LaO (I-43m) by r2SCAN+rVV10 → bulk elastic modulus 78 GPa
PdPtZn2 (P4/mmm) by r2SCAN → bulk elastic modulus 179 GPa
cubic perovskite CsEuF3 by r2SCAN → bulk elastic modulus 46 GPa
Cu2BeSiSe4 (I-42m) by r2SCAN → bulk elastic modulus 76 GPa
perovskite barium zirconium sulfide by r2SCAN+rVV10 → bulk elastic modulus 78 GPa
CoBiSb (Pmn2_1) by r2SCAN → bulk elastic modulus 96 GPa
Be2PH (Pm) by r2SCAN → bulk elastic modulus 77 GPa
niobium carbide (NbC) (P6_3/mmc) by r2SCAN → bulk elastic modulus 311 GPa; vs measured: NbC (Fm-3m): bulk modulus = 300 GPa (room-temperature experiment of Brown et al. 1966)
Sc2RhZn (P4/mmm) by r2SCAN → bulk elastic modulus 107 GPa
PdAg7 (Fm-3m) by r2SCAN → bulk elastic modulus 113 GPa
SrNiGe2 (Cmcm) by r2SCAN → bulk elastic modulus 77 GPa
YZrPd4Al2 (P-6m2) by r2SCAN → bulk elastic modulus 131 GPa
Zr2B (R3m) by r2SCAN → bulk elastic modulus 123 GPa
Mo2NCl7 (P-1) by r2SCAN+U+rVV10 → bulk elastic modulus 12 GPa
BaCaPd2As2 (P-3m1) by r2SCAN → bulk elastic modulus 70 GPa
V2SiO4 (Fd-3m) by r2SCAN+U → bulk elastic modulus 204 GPa
MgFe4Sn6 (I-42m) by r2SCAN → bulk elastic modulus 72 GPa
Co2Mn3Fe(PO4)6 (P1) by r2SCAN+U → bulk elastic modulus 148 GPa
La3Y7 (C2/m) by r2SCAN → bulk elastic modulus 32 GPa
CaPd2Ga5 (Immm) by r2SCAN → bulk elastic modulus 87 GPa
Cs4P2Se9 (C2/c) by r2SCAN+rVV10 → bulk elastic modulus 15 GPa
Ta4AlSi (I422) by r2SCAN → bulk elastic modulus 209 GPa
Ca4In2N (I4_1/amd) by r2SCAN → bulk elastic modulus 48 GPa
C15H9BrN2O (P-1) by r2SCAN+rVV10 → bulk elastic modulus 13 GPa
antiperovskite Sc3PbB by r2SCAN → bulk elastic modulus 84 GPa
Ca2MnCu3Ge4 (P-4m2) by r2SCAN → bulk elastic modulus 83 GPa
TmPtGe (Pnma) by r2SCAN → bulk elastic modulus 140 GPa
SrMgAgSn2 (I-4m2) by r2SCAN → bulk elastic modulus 49 GPa
FeCr2Te4 (C2/m) by r2SCAN → bulk elastic modulus 48 GPa
La3FeIn (Pm-3m) by r2SCAN → bulk elastic modulus 50 GPa
HfNbSi2 (Pmc2_1) by r2SCAN → bulk elastic modulus 177 GPa
La2ScPd9 (P4/mmm) by r2SCAN → bulk elastic modulus 129 GPa